DFT results

When RbNbO3 (P-1) is measured, the volume is 17.24 Å³/atom (diffraction). r²SCAN+rVV10 gives RbNbO$_{3}$ in P4bm, no. 100 a volume of 13.5 Å³/atom. When PbF4 (I4/mmm) is measured, the volume is 14.48 Å³/atom (diffraction). r²SCAN+rVV10 predicts that PbF$_{4}$ in I4$_{1}$/a, no. 88 has a volume of 12.7 Å³/atom. r²SCAN predicts that ordered In$_{0.75}$Ga$_{0.25}$P in Pmn2$_{1}$, no. 31 has a volume of 24.3 Å³/atom. GGA-PBE predicts that B₂Mn₃Y in P6/mmm has a volume of 11.9 Å³/atom. r²SCAN gives Tl$_{2}$MnSiSe$_{4}$ in I$\bar{4}$2m, no. 121 a volume of 26.8 Å³/atom. r²SCANh predicts that ordered Mg$_{0.25}$Zn$_{0.75}$S in P$\bar{4}$3m, no. 215 has a volume of 20.3 Å³/atom. r²SCAN gives Pd$_{2}$AgSn$_{6}$ in Immm, no. 71 a volume of 23.6 Å³/atom. r²SCAN+U gives NaMnSbO4 in P4/nmm a volume of 12.8 Å³/atom. Experiment gives MnO2 (Pnma) a volume of 9.85 Å³/atom (diffraction). r²SCAN+U+rVV10 gives R-MnO$_{2}$ a volume of 9.8 Å³/atom. r²SCAN gives KEuMn2O6 in P4/mmm a volume of 10.7 Å³/atom. HSE predicts that KLiPO3F in P63 has a volume of 14.8 Å³/atom. GGA-PBE predicts that Cu3PdNbS4 in P-43m has a volume of 18.6 Å³/atom. r²SCAN+rVV10 gives MgIn$_{2}$S$_{2}$ in P$\bar{3}$m1, no. 164 a volume of 22.3 Å³/atom. r²SCAN+U+rVV10 predicts that Cs4Bi2MnCl12 in R-3m has a volume of 31.1 Å³/atom. r²SCAN gives Rb$_{4}$NiO$_{3}$ in R3, no. 146 a volume of 22.6 Å³/atom. GGA-PBE predicts that Li4Al3F13 in P-43m has a volume of 27.1 Å³/atom. r²SCAN+rVV10 gives Be2HfS4 in P-3m1 a volume of 18.6 Å³/atom. r²SCAN predicts that Co$_{3}$Rh$_{4}$Ga in Im$\bar{3}$m, no. 229 has a volume of 13.2 Å³/atom. r²SCAN predicts that Rb$_{2}$TlPdCl$_{5}$ in Cmmm, no. 65 has a volume of 30.6 Å³/atom. r²SCAN gives ordered Mg$_{2.5}$Cd$_{0.5}$Bi$_{2}$ in R3m, no. 160 a volume of 29.1 Å³/atom. Experimentally, BaZnOS (Cmcm) has a volume of 19.47 Å³/atom (240 K, diffraction). r²SCANh gives BaZnOS in Cmcm, no. 63 a volume of 19.5 Å³/atom. r²SCAN+rVV10 gives AgTe₂Tm in P-3m1 a volume of 27.9 Å³/atom. r²SCAN gives double perovskite Sr$_{2}$MnReO$_{6}$ a volume of 12.7 Å³/atom. r²SCAN gives ordered NiGe$_{0.25}$Si$_{0.75}$ in Pm, no. 6 a volume of 12.2 Å³/atom. r²SCAN gives Ti$_{6}$AgAu in Pm$\bar{3}$, no. 200 a volume of 16.6 Å³/atom. r²SCAN predicts that Hf$_{5}$TaSn$_{2}$B in Amm2, no. 38 has a volume of 19.4 Å³/atom. r²SCAN+U+rVV10 predicts that BrFeMoO₄ in Imm2 has a volume of 18.1 Å³/atom. r²SCANh gives MgSnO3 in C2/m a volume of 12.1 Å³/atom. GGA-PBE gives HfIr$_{2}$Pt in P4/mmm, no. 123 a volume of 15.8 Å³/atom. r²SCAN gives Cs2Al4O7 in P-1 a volume of 15.9 Å³/atom. r²SCAN predicts that 6H-perovskite Ba$_{3}$NiRu$_{2}$O$_{9}$ has a volume of 13.4 Å³/atom. HSE gives Lu$_{4}$B$_{2}$O$_{9}$ in P2$_{1}$/m, no. 11 a volume of 12.1 Å³/atom.